Ti2ReB2 (P4/mbm): theory against experiment

### Lattice constant c
| source | value | notes |
|---|---|---|
| r²SCAN | 3.166 Å | calculated |
| GGA-PBEsol | 3.14 Å | calculated |
| measured | 3.189 Å | diffraction |

### Lattice constant a
| source | value | notes |
|---|---|---|
| r²SCAN | 5.927 Å | calculated |
| GGA-PBEsol | 5.899 Å | calculated |
| measured | 5.898 Å | diffraction |

### Volume
| source | value | notes |
|---|---|---|
| BEEF-vdW | 11.2 Å³/atom | calculated |
| GGA-PBEsol | 10.92 Å³/atom | calculated |
| r²SCAN+SOC | 11.12 Å³/atom | calculated |
| HSE | 11.01 Å³/atom | calculated |
| GGA-PBE | 11.21 Å³/atom | calculated |
| rev-vdW-DF2 | 11.1 Å³/atom | calculated |
| r²SCAN | 11.12 Å³/atom | calculated |
| PET-MAD-S 1.6 (machine-learned potential) | 11.21 Å³/atom | calculated |
| measured | 11.09 Å³/atom | diffraction |